First-principles data

| Compound | Symmetry | Theory | Atomic volume [Å³ per atom] | experimental value |
|---|---|---|---|---|
| PtSeS | No. 156 | DFT (r2SCAN) | 22 | - |
| TlTaCl6 | No. 2 | r²SCAN+rVV10 | 27 | - |
| Cu2ZnSiTe4 | No. 25 | r²SCAN+rVV10 | 26 | - |
| In4SnS4 | No. 205 | r²SCAN+rVV10 | 27 | - |
| Ca2CuO3 | No. 71 | rev-vdW-DF2 | 12 | volume 12.56 Å³/atom (diffraction) |
| Sr4Au3 | No. 220 | DFT (r2SCAN) | 32 | - |
| ThPdAg | No. 139 | DFT (PBE) | 22 | - |
| Au2Al6Si | No. 189 | DFT (PBEsol) | 17 | - |
| KSbI4 | No. 12 | HSE06+D3 | 40 | - |
| Cs2SbBr6 | No. 225 | r²SCAN+rVV10 | 35 | - |
| CsLiMoO4 | No. 146 | r²SCAN+U | 20 | - |
| ferroelectric KH2PO4 | - | DFT (r2SCAN) | 12 | volume 11.85 Å³/atom (diffraction) |